Calculated properties

| Formula | Space group | System | experimental value | Theory | Remark | Result |
|---|---|---|---|---|---|---|
| ScAl5N6 | P-4m2 | +1.6% biaxial strain in the (110) plane | - | DFT (PBEsol) | - | softest optical mode frequency at q = 0 (negative if unstable) 115.8 cm-1; mean phonon thermal conductivity κph at a temperature of 300 K 94.69 W/m·K; κph(300 K) perpendicular to the c axis 120.6 W/m·K; κL,c(300 K) 42.91 W/m·K; isotopically pure lattice thermal conductivity κ_pure at 300 K, averaged over x, y and z 94.76 W/m·K |
| monoclinic HfMg2O4 | #12 | -2.25% (100) biaxial strain, out-of-plane dimension fixed | - | HSE06+BSE | - | binding energy of the lowest zero-momentum exciton 0.601 eV; photon energy of the first optically allowed exciton resonance 5.113 eV; refractive index at 589 nm including excitonic effects 1.891 |
| rhombohedral CuIr | #166 | - | - | r2SCAN meta-GGA | - | ρ0λ within the basal plane 5.096 10⁻¹⁶ Ω m²; out-of-plane (c-axis) ρλ product 6.020 10⁻¹⁶ Ω m² |
| tetragonal Al2BP3 | #119 | - | - | HSE06 hybrid DFT | - | calculated band gap 1.69 eV |
| rhombohedral LaPSeSr | #160 | +1.6% (0001) biaxial strain, out-of-plane dimension fixed | - | r2SCAN meta-GGA | - | static dielectric constant κ 19.1 |
| rhombohedral Br6CsTlZr | #146 | - | - | rVV10 | - | maximum phonon frequency at Γ (simulation cell) 215.7 cm-1 |
| SnGeSi | P-3m1 | - | - | MACE-MPA-0 (machine-learned potential) | - | softest optical mode frequency at q = 0 (negative if unstable) 43.72 cm-1 |
| MgPb2SnS4 | P2/m | -1.2% uniaxial strain along [100] | - | DFT (PBEsol) | - | volume per atom 23.1 Å^3/atom |
| trigonal BBrO3Pb2 | #150 | - | - | r2SCAN meta-GGA | - | reciprocal of the direction-averaged inverse hole effective mass 1.113 m0 |
| tetragonal AlMoNbTi | #99 | - | - | HSE06 hybrid DFT | - | electronic DOS in a window of about ±0.4 eV centered on the Fermi energy 0.374 states/eV per atom |
| rhombohedral Al7As2Sb5 | #160 | - | - | PET-OMAD-S+D3(BJ) (machine-learned potential) | - | softest optical mode frequency at q = 0 (negative if unstable) 29.75 cm-1; mean phonon thermal conductivity κph at a temperature of 300 K 22.71 W/m·K; κph(300 K) perpendicular to the c axis 24.44 W/m·K; κL,c(300 K) 19.25 W/m·K; isotopically pure lattice thermal conductivity κ_pure at 300 K, averaged over x, y and z 23.01 W/m·K |
| monoclinic KNaScTe4Y | #10 | - | - | PET-MAD-S 1.6+D3(BJ) (machine-learned potential) | - | B0 33 GPa |
| hexagonal Cu6GaGe | #187 | - | - | DFT-LDA | - | enthalpy of formation -0.07 eV atom⁻¹ |
| rhombohedral Cs2H9Mg3Rb | #166 | -1% [11-20] uniaxial strain | - | r2SCAN meta-GGA | - | volume per atom 16.0 Å^3/atom |
| cubic Cl6Cs2Po | #225 | - | - | DFT (PBEsol) | - | static dielectric constant κ 7.7 |
| tetragonal O8ScV2Y | #82 | -1.5% (001) biaxial strain | - | r2SCAN meta-GGA | without LO-TO splitting | highest phonon wavenumber at q = 0 (without LO–TO splitting) 856 cm-1 |
| trigonal ordered Ga0.875Al0.125S | #156 | uniaxial [11-20] strain of +1%, laterally clamped | - | r2SCAN+D3(BJ) | without LO-TO splitting | highest phonon wavenumber at q = 0 (without LO–TO splitting) 462 cm-1 |
| alpha-V2O5 | Pmmn | +3% uniaxial strain along [010] | unstrained V2O5 (Pmmn): highest zone-centre phonon 992 cm⁻¹ (Raman spectroscopy) | r2SCAN meta-GGA | without LO-TO splitting | highest phonon wavenumber at q = 0 (without LO–TO splitting) 1037 cm-1 |
| Co3PtMn4 | Im-3m | - | - | r2SCAN meta-GGA | without LO-TO splitting | highest phonon wavenumber at q = 0 (without LO–TO splitting) 315 cm-1 |
| rhombohedral CdO6TeZn2 | #146 | - | - | r2SCAN meta-GGA | without LO-TO splitting | highest phonon wavenumber at q = 0 (without LO–TO splitting) 704 cm-1 |
| tetragonal Ag2Au4La5Y | #107 | - | - | MACE-MPA-0 (machine-learned potential) | - | modulus of rigidity (Hill average) 18.18 GPa; Hill Young's modulus EH 49.48 GPa; C11 85.70 GPa; C12 44.07 GPa; C13 48.04 GPa; C33 81.56 GPa |
| orthorhombic AgCuSc2 | #63 | - | - | r2SCAN meta-GGA | - | volume per atom 18.5 Å^3/atom |
| CoSb2-type IrN2 | - | +2.4% [010] uniaxial strain | - | r2SCAN meta-GGA | - | volume per atom 9.3 Å^3/atom |
| hexagonal CaTe | #194 | +0.5% [1-100] uniaxial strain | unstrained CaTe (B1, Fm-3m): density 4.33 g/cm³ | r2SCAN meta-GGA | - | lattice constant a 4.475 Å; c-axis length 7.642 Å; crystallographic density Dx 4.216 g/cm^3; nearest-neighbor distance averaged over all atoms 3.208 Å; minimum distance from Te to its nearest neighbors 3.208 Å; longest Te–X distance (X = first-shell neighbor) 3.213 Å |